First-principles data

formula; symmetry; system; theory; result; experiment
NiAl (nickel monoaluminide); Imma, #74; -; PBEsol; "lattice constant a 3.417 Å; lattice constant b 3.513 Å; lattice constant c 7.900 Å; density 6.000 g/cm³; mean distance to the nearest neighbour 2.451 Å"; NiAl (Pm-3m): density 5.86 g/cm³
ordered In0.5GaAl0.5O3; R-3, #148; (0001) plane strained biaxially by +1.5%; r2SCAN; "lattice constant a 5.239 Å; lattice constant c 13.53 Å; density 5.844 g/cm³; mean distance to the nearest neighbour 1.946 Å; shortest distance from In to its first shell of neighbours 2.183 Å; longest distance from In to its first shell of neighbours 2.183 Å"; -
ordered Sc2P0.5As0.5Bi; P2/m, #10; -; r2SCAN; "lattice constant a 6.891 Å; lattice constant b 3.976 Å; lattice constant c 7.122 Å; density 6.326 g/cm³; mean distance to the nearest neighbour 2.780 Å; β of the conventional cell 108.8 °"; -
TaNi5; F-43m, #216; under uniaxial strain of -1.2% in the [111] direction; r2SCAN; "lattice constant a 6.506 Å; density 11.44 g/cm³; mean distance to the nearest neighbour 2.412 Å; shortest distance from Ta to its first shell of neighbours 2.687 Å; longest distance from Ta to its first shell of neighbours 2.829 Å; mean transverse strain 0.346 %"; -
ScTaO4 (scandium tantalate); I-4m2, #119; under uniaxial strain of -0.75% in the [001] direction; r2SCAN; "lattice constant a 3.940 Å; lattice constant c 10.20 Å; density 6.080 g/cm³; mean distance to the nearest neighbour 1.992 Å; shortest distance from Sc to its first shell of neighbours 2.054 Å; longest distance from Sc to its first shell of neighbours 2.235 Å"; -
SrGeF6 (strontium hexafluorogermanate); Fm-3m, #225; (111) plane strained biaxially by +1.2%; r2SCAN; "lattice constant a 8.425 Å; density 3.048 g/cm³; mean distance to the nearest neighbour 1.877 Å; shortest distance from F to its first shell of neighbours 1.800 Å; longest distance from F to its first shell of neighbours 1.800 Å; strain normal to the (111) plane -1.940 %"; -
GaBr2 (gallium dibromide); C2/m, #12; -; HSE06+D3; "lattice constant a 9.976 Å; lattice constant b 8.204 Å; lattice constant c 5.182 Å; density 3.674 g/cm³; mean distance to the nearest neighbour 2.361 Å; β of the conventional cell 101.9 °"; GaBr2 (phase not stated): density 3.46 g/cm³
AgCuMgSnTe4; I-4, #82; under uniaxial strain of -1% in the [001] direction; r2SCAN; "lattice constant a 6.390 Å; lattice constant c 12.41 Å; density 5.407 g/cm³; mean distance to the nearest neighbour 2.658 Å; shortest distance from Te to its first shell of neighbours 2.572 Å; longest distance from Te to its first shell of neighbours 2.821 Å"; -
HfTaAg; P4/nmm; -; r2SCAN; "lattice constant a 3.415 Å; lattice constant c 9.684 Å; density 13.74 g/cm³; mean distance to the nearest neighbour 2.863 Å"; -
MoAlB4; P6/mmm, #191; -; PBEsol; "lattice constant a 2.969 Å; lattice constant c 6.706 Å; density 5.390 g/cm³; mean distance to the nearest neighbour 1.942 Å; shortest distance from B to its first shell of neighbours 1.714 Å; longest distance from B to its first shell of neighbours 1.714 Å"; -
double perovskite Sr2AlTaO6; Fm-3m; -; r2SCAN; "lattice constant a 7.787 Å; density 6.741 g/cm³; mean distance to the nearest neighbour 2.088 Å"; a = 7.795 Å (polycrystal)
HfTi4Mn; P-1, #2; -; r2SCAN; "lattice constant a 4.474 Å; lattice constant b 5.293 Å; lattice constant c 5.468 Å; density 7.077 g/cm³; mean distance to the nearest neighbour 2.552 Å; mean distance from Hf to its 14 nearest neighbours 3.002 Å"; -